{"formula": "B2NP", "sg": "P3m1", "xc": "PBEsol", "elastic stiffness constant C44 [GPa]": 167.7}
{"formula": "AlBN2", "sg": "#187", "case": "at 0.5 GPa", "xc": "PBE+D3(BJ)", "remark": "doubtful", "unit-cell parameter c [Å]": 6.720}
{"formula": "ordered HgS0.5Se0.5", "sg": "#115", "xc": "PET-OMAD-S+D3(BJ) (machine-learned potential)", "E_form [eV/atom]": -0.18}
{"formula": "YCo4B4", "sg": "#137", "xc": "PBE", "atomic volume [Å³/atom]": 9.7}
{"formula": "Mn3Fe5", "sg": "Cmm2", "case": "+4.5% shear strain between [100] and [001]", "xc": "MACE-MPA-0 (machine-learned potential)", "elastic strain energy [meV atom⁻¹]": 9.068, "σ_shear [GPa]": 5.796}
{"formula": "Cs2MnFeF8", "sg": "#14", "xc": "PBE+U", "magnetic moment [μ_B/atom]": 0.08}
{"formula": "CsHgBr3", "sg": "Pm-3m", "case": "at 0.5 GPa", "xc": "PET-OMat-S (machine-learned potential)", "atomic volume [Å³/atom]": 35.9, "lab value": "CsHgBr3 (Pm-3m) at ambient pressure: volume 38.42 Å³/atom (diffraction)"}
{"formula": "TiTa", "sg": "#221", "xc": "PET-MAD-S 1.6 (machine-learned potential)", "atomic volume [Å³/atom]": 17.5}
{"formula": "Sn2HfSiO8", "sg": "#35", "xc": "SevenNet-0 (machine-learned potential)", "lowest optical-branch frequency at the BZ center (negative for an imaginary mode) [1/cm]": 99.46}
{"formula": "Zn3InAlO6", "sg": "#160", "case": "uniaxial strain ∥ [0001]: +2%", "xc": "r2SCAN", "elastic strain energy [meV atom⁻¹]": 2.848, "uniaxial stress (tension positive) [GPa]": 4.121}
{"formula": "ordered Ta0.5Nb0.5C", "sg": "#174", "xc": "r2SCAN+rVV10+SOC", "atomic volume [Å³/atom]": 12.1}
{"formula": "T1-phase NaNbO3", "sg": "#63", "xc": "HSE06@PBE", "calculated band-gap energy [eV]": 3.62, "lab value": "NaNbO3 (Pbcm): band gap 3.26 eV"}